DFT-PBE run on Cu-Al compound Cu2Al3 (#164), (0001) biaxial strain, ε = -0.8% finished: unit cell dimension a = 4.109 Å, lattice parameter c = 5.061 Å, theoretical density = 4.668 g/cm^3, average nearest-neighbor distance ⟨dNN⟩ = 2.478 Å, shortest Cu–neighbor distance in the first coordination shell = 2.471 Å, distance from copper to the furthest atom in its first coordination sphere = 2.877 Å; vs measured: unstrained Cu2Al3 (P-3m1): a = 4.106, c = 5.094 Å (powder)
DFT-PBE run on Zr2TiO6 (P-3m1), at 3 GPa finished: unit cell dimension a = 3.565 Å, lattice parameter c = 8.568 Å, theoretical density = 5.747 g/cm^3, average nearest-neighbor distance ⟨dNN⟩ = 2.121 Å, shortest Zr–neighbor distance in the first coordination shell = 2.167 Å, distance from zirconium to the furthest atom in its first coordination sphere = 2.262 Å
DFT-PBE run on K4NiAs2 (potassium nickel arsenide) (#63) finished: unit cell dimension a = 5.682 Å, unit-cell parameter b = 10.05 Å, lattice parameter c = 16.08 Å
DFT-PBE run on HfMoN2 (hafnium molybdenum nitride) (#187), (0001) biaxial strain, ε = -2% finished: unit cell dimension a = 2.945 Å, lattice parameter c = 5.668 Å, theoretical density = 11.80 g/cm^3, average nearest-neighbor distance ⟨dNN⟩ = 2.185 Å, shortest Hf–neighbor distance in the first coordination shell = 2.272 Å, distance from hafnium to the furthest atom in its first coordination sphere = 2.272 Å
r²SCAN+rVV10 run on GaN (gallium nitride) (#194), under an applied pressure of 1.5 GPa finished: unit cell dimension a = 3.179 Å, lattice parameter c = 6.652 Å, theoretical density = 4.777 g/cm^3, average nearest-neighbor distance ⟨dNN⟩ = 1.835 Å, ⟨d⟩ from the Ga site to its 3 NNs = 1.835 Å; vs measured: GaN (wurtzite, P63mc) at ambient pressure: density 6.1 g/cm³ (300 K)
DFT-PBE run on SrCoPt3As6 (strontium cobalt platinum arsenide) (#15) finished: unit cell dimension a = 8.568 Å, unit-cell parameter b = 8.314 Å, lattice parameter c = 11.93 Å, β (conventional cell) = 90.90 degrees
DFT-PBEsol run on Fe-Co-Ni-Au compound FeCo2Ni4Au (#25), (100) biaxial strain, ε = +2% finished: unit cell dimension a = 3.493 Å, unit-cell parameter b = 3.672 Å, lattice parameter c = 7.168 Å, theoretical density = 10.93 g/cm^3, average nearest-neighbor distance ⟨dNN⟩ = 2.456 Å, shortest Ni–neighbor distance in the first coordination shell = 2.419 Å
PBE+U run on LiNiSnO4 (lithium nickel tin oxide) (#74) finished: unit cell dimension a = 5.817 Å, unit-cell parameter b = 6.214 Å, lattice parameter c = 8.854 Å
DFT-PBEsol run on Cd3SeTe2 (#164), under an applied pressure of 4.5 GPa finished: unit cell dimension a = 4.051 Å, lattice parameter c = 10.10 Å, theoretical density = 7.768 g/cm^3, average nearest-neighbor distance ⟨dNN⟩ = 2.857 Å, shortest Te–neighbor distance in the first coordination shell = 2.919 Å, distance from tellurium to the furthest atom in its first coordination sphere = 2.936 Å
r²SCAN+D3(BJ) run on ordered W0.25Mo0.75S1.5Se0.5 (#6), +0.5% uniaxial strain parallel to [010] finished: unit cell dimension a = 5.535 Å, unit-cell parameter b = 3.219 Å, lattice parameter c = 12.53 Å, theoretical density = 6.114 g/cm^3, average nearest-neighbor distance ⟨dNN⟩ = 2.419 Å, shortest Se–neighbor distance in the first coordination shell = 2.523 Å
DFT-PBEsol run on ordered In0.75Ga0.25Sb (#156), (0001) biaxial strain, ε = +1.5% finished: unit cell dimension a = 4.595 Å, lattice parameter c = 14.82 Å, theoretical density = 5.523 g/cm^3, average nearest-neighbor distance ⟨dNN⟩ = 2.777 Å, shortest In–neighbor distance in the first coordination shell = 2.820 Å, distance from indium to the furthest atom in its first coordination sphere = 2.838 Å
DFT-PBE run on Li8CoO6 (lithium cobalt oxide) (#185) finished: unit cell dimension a = 5.489 Å, lattice parameter c = 10.89 Å, theoretical density = 2.459 g/cm^3, average nearest-neighbor distance ⟨dNN⟩ = 1.904 Å, shortest O–neighbor distance in the first coordination shell = 1.748 Å, distance from oxygen to the furthest atom in its first coordination sphere = 2.159 Å
DFT-PBE run on ordered Mg0.25Cd0.25Zn0.5O (#156), -1% uniaxial strain parallel to [11-20] finished: unit cell dimension a = 3.364 Å, lattice parameter c = 11.00 Å, theoretical density = 5.143 g/cm^3, average nearest-neighbor distance ⟨dNN⟩ = 2.015 Å, shortest Zn–neighbor distance in the first coordination shell = 1.988 Å, distance from zinc to the furthest atom in its first coordination sphere = 2.033 Å
DFT-PBEsol run on ordered Y3Sc0.5Al0.5N4 (#12), (001) biaxial strain, ε = +1% finished: unit cell dimension a = 22.05 Å, unit-cell parameter b = 3.373 Å, lattice parameter c = 5.780 Å, theoretical density = 5.565 g/cm^3, average nearest-neighbor distance ⟨dNN⟩ = 2.349 Å, shortest N–neighbor distance in the first coordination shell = 2.257 Å
DFT-PBE run on In2SeS (Pmn21) finished: unit cell dimension a = 4.086 Å, lattice parameter c = 10.86 Å, theoretical density = 5.160 g/cm^3, average nearest-neighbor distance ⟨dNN⟩ = 2.587 Å, shortest S–neighbor distance in the first coordination shell = 2.544 Å, distance from sulfur to the furthest atom in its first coordination sphere = 2.597 Å
DFT-PBEsol run on SrMgHfTiO6 (#25) finished: unit cell dimension a = 5.560 Å, unit-cell parameter b = 5.612 Å, lattice parameter c = 4.160 Å, theoretical density = 5.555 g/cm^3, average nearest-neighbor distance ⟨dNN⟩ = 1.994 Å
DFT-PBEsol run on Fe-Co-Pd-Ni compound FeCoPdNi (#47), (100) biaxial strain, ε = -3% finished: unit cell dimension a = 3.689 Å, unit-cell parameter b = 3.473 Å, lattice parameter c = 3.581 Å, theoretical density = 10.13 g/cm^3, average nearest-neighbor distance ⟨dNN⟩ = 2.494 Å, shortest Ni–neighbor distance in the first coordination shell = 2.494 Å
DFT-PBEsol run on Fe3P (I-4), +0.5% uniaxial strain along [001] finished: unit cell dimension a = 8.882 Å, lattice parameter c = 4.336 Å, theoretical density = 7.710 g/cm^3, average nearest-neighbor distance ⟨dNN⟩ = 2.233 Å, shortest Fe–neighbor distance in the first coordination shell = 2.211 Å, distance from iron to the furthest atom in its first coordination sphere = 2.891 Å; vs measured: unstrained Fe3P (I-4): density 7.21 g/cm³ (X-ray); unstrained Fe3P (tetragonal, I-4): a = 9.108 Å
DFT-PBEsol run on Fe3C (iron carbide) (#62) finished: unit cell dimension a = 4.951 Å, unit-cell parameter b = 6.668 Å, lattice parameter c = 4.379 Å, theoretical density = 8.251 g/cm^3, average nearest-neighbor distance ⟨dNN⟩ = 1.948 Å, shortest Fe–neighbor distance in the first coordination shell = 1.939 Å; vs measured: a = 5.085, b = 6.736, c = 4.514 Å (20 K, diffraction, on the paper's own axes), density 7.82 g/cm³ (cementite)
DFT-PBEsol run on SrHfO3 (strontium hafnium oxide) (#74), -0.5% uniaxial strain parallel to [100] finished: unit cell dimension a = 5.727 Å, unit-cell parameter b = 8.092 Å, lattice parameter c = 5.787 Å, theoretical density = 7.779 g/cm^3, average nearest-neighbor distance ⟨dNN⟩ = 2.152 Å, shortest Sr–neighbor distance in the first coordination shell = 2.499 Å; vs measured: unstrained SrHfO3 (orthorhombic perovskite, Pnma): density 7.6 g/cm³
DFT (LDA) run on CaZrO3 (calcium zirconium oxide) (#156), (0001) biaxial strain, ε = +2% finished: unit cell dimension a = 3.596 Å, lattice parameter c = 5.468 Å, theoretical density = 4.862 g/cm^3, average nearest-neighbor distance ⟨dNN⟩ = 2.131 Å, shortest O–neighbor distance in the first coordination shell = 1.964 Å, distance from oxygen to the furthest atom in its first coordination sphere = 2.577 Å; vs measured: unstrained CaZrO3 (perovskite type, Pnma): density 4.621 g/cm³ (X-ray cell volume)
DFT-PBE run on CoNiSi4 (cobalt nickel silicide) (#123) finished: unit cell dimension a = 3.812 Å, lattice parameter c = 5.365 Å, theoretical density = 4.898 g/cm^3, average nearest-neighbor distance ⟨dNN⟩ = 2.322 Å, shortest Si–neighbor distance in the first coordination shell = 2.318 Å, distance from silicon to the furthest atom in its first coordination sphere = 2.727 Å
PBE+U run on CrI2O7 (Cmcm) finished: unit cell dimension a = 10.43 Å, unit-cell parameter b = 8.366 Å, lattice parameter c = 7.137 Å
DFT-PBE run on CuPt-ordered GaP0.5As0.5, +0.8% uniaxial strain parallel to [0001] finished: unit cell dimension a = 3.972 Å, lattice parameter c = 19.65 Å, theoretical density = 4.553 g/cm^3, average nearest-neighbor distance ⟨dNN⟩ = 2.417 Å, shortest Ga–neighbor distance in the first coordination shell = 2.396 Å, distance from gallium to the furthest atom in its first coordination sphere = 2.497 Å
DFT-PBEsol run on CuAu-type In0.5Ga0.5P, -0.75% uniaxial strain parallel to [110] finished: unit cell dimension a = 3.979 Å, lattice parameter c = 5.705 Å, theoretical density = 4.533 g/cm^3, average nearest-neighbor distance ⟨dNN⟩ = 2.414 Å, shortest In–neighbor distance in the first coordination shell = 2.520 Å, distance from indium to the furthest atom in its first coordination sphere = 2.520 Å
DFT-PBE run on ordered Ga2.5Al0.5N2P (#8), (001) biaxial strain, ε = +1% finished: unit cell dimension a = 12.86 Å, unit-cell parameter b = 3.457 Å, lattice parameter c = 8.117 Å, theoretical density = 4.729 g/cm^3, average nearest-neighbor distance ⟨dNN⟩ = 2.038 Å, shortest Ga–neighbor distance in the first coordination shell = 1.958 Å
DFT-PBEsol run on MnGa2O4 (manganese gallium oxide) (#227) finished: unit cell dimension a = 8.434 Å, theoretical density = 5.721 g/cm^3, average nearest-neighbor distance ⟨dNN⟩ = 2.007 Å, shortest Mn–neighbor distance in the first coordination shell = 2.015 Å, distance from manganese to the furthest atom in its first coordination sphere = 2.015 Å; vs measured: a = 8.435 Å (spinel, partly inverse, Mn0.80Ga0.20 on tetrahedral sites)
PBE+D3(BJ) run on ordered W0.5Mo0.5S1.5Te0.5 (#156) finished: unit cell dimension a = 3.230 Å, lattice parameter c = 12.52 Å, theoretical density = 7.392 g/cm^3, average nearest-neighbor distance ⟨dNN⟩ = 2.461 Å, shortest Mo–neighbor distance in the first coordination shell = 2.397 Å, distance from molybdenum to the furthest atom in its first coordination sphere = 2.702 Å
DFT-PBE run on WTiMoS6, sheet, +1% uniaxial strain in its plane, at right angles to a shortest lattice vector finished: unit cell dimension a = 3.219 Å, unit-cell parameter b = 17.03 Å, average nearest-neighbor distance ⟨dNN⟩ = 2.409 Å, distance between the outermost atomic planes = 3.189 Å, shortest S–neighbor distance in the first coordination shell = 2.392 Å, distance from sulfur to the furthest atom in its first coordination sphere = 2.519 Å
DFT-PBEsol run on Ca-Pt compound CaPt5 (#191) finished: unit cell dimension a = 5.315 Å, lattice parameter c = 4.377 Å, theoretical density = 15.75 g/cm^3, average nearest-neighbor distance ⟨dNN⟩ = 2.731 Å; vs measured: a = 5.322, c = 4.368 Å
DFT-PBEsol run on PbFe2TiO6 (lead iron titanium oxide) (#146), (0001) biaxial strain, ε = +0.5% finished: unit cell dimension a = 5.295 Å, lattice parameter c = 13.98 Å, theoretical density = 6.792 g/cm^3, average nearest-neighbor distance ⟨dNN⟩ = 1.992 Å, shortest Fe–neighbor distance in the first coordination shell = 1.926 Å, distance from iron to the furthest atom in its first coordination sphere = 2.137 Å
PBE+D3(BJ) run on ordered W0.5Mo0.5O2 (#187), (0001) biaxial strain, ε = -1% finished: unit cell dimension a = 2.788 Å, lattice parameter c = 10.04 Å, theoretical density = 8.447 g/cm^3, average nearest-neighbor distance ⟨dNN⟩ = 2.030 Å, shortest Mo–neighbor distance in the first coordination shell = 2.025 Å, distance from molybdenum to the furthest atom in its first coordination sphere = 2.025 Å